DFT results

crystal	symmetry	system	functional	remark	result	lab value
Ir7Cr3	C2/m, No. 12	-	r²SCAN	-	a 13.78 Å; lattice parameter b 3.810 Å; c-axis lattice parameter 5.371 Å; volumetric mass density 18.09 g/cm^3; average nearest-neighbour interatomic distance 2.647 Å; cell angle beta (conventional cell) 102.1 deg	-
Fe2TiLaGe2	P-3m1, No. 164	-	r²SCAN	-	volume per atom 17.2 A^3/atom	-
Bi2O2S (bismuth oxysulphide)	Pnnm, No. 58	-	DD-r²SCANH	-	median photon energy hν for optical transitions 4.951 eV	-
Al4Zr3	Immm, No. 71	-	PET-OMat-S (machine-learned potential)	-	wavenumber of the lowest-lying optical phonon at the Brillouin zone centre (negative if imaginary) 93.45 cm-1	-
ZnCu2SiS2Se2	Fmm2, No. 42	P = 8 GPa	HSE	-	a 7.330 Å; lattice parameter b 7.493 Å; c-axis lattice parameter 10.56 Å; volumetric mass density 5.068 g/cm^3; average nearest-neighbour interatomic distance 2.199 Å; minimum distance from Zn to its nearest neighbors 2.320 Å	-
Sn3Np	Pm-3m, No. 221	(001) biaxial strain, ε = +1.5%	LDA	-	volume per atom 23.5 A^3/atom	unstrained Sn3Np (Pm-3m): volume = 24.77 Å³/atom (diffraction)
K2NiF4-type NiLa2O4	-	-	HSE	not the ground state; doubtful	calculated E_gap 1.10 eV	band gap = 4.0 eV (K2NiF4 type)
C16H10ZnN4O2	P-1, No. 2	P = 2 GPa	r²SCAN+D3(BJ)	-	volume per atom 8.9 A^3/atom	-
Mn3FePd4	P2/m	-	GGA-PBEsol	-	volume per atom 14.1 A^3/atom	-
NbCsRb2O4	Ama2, No. 40	-	r²SCAN	-	volume per atom 25.5 A^3/atom	-
NiIrMnV	Pmmm, No. 47	fixed VMnIrRh cell	PBEsol+DMFT	-	largest paramagnetic-state d-shell local moment at long times 2.370 Bohr magnetons; maximum instantaneous local moment of a d shell 2.951 Bohr magnetons	-
ordered Cd0.75Zn0.25S	P-43m, No. 215	-	MS-PBEl	-	electron effective mass m* 0.16 m_0	-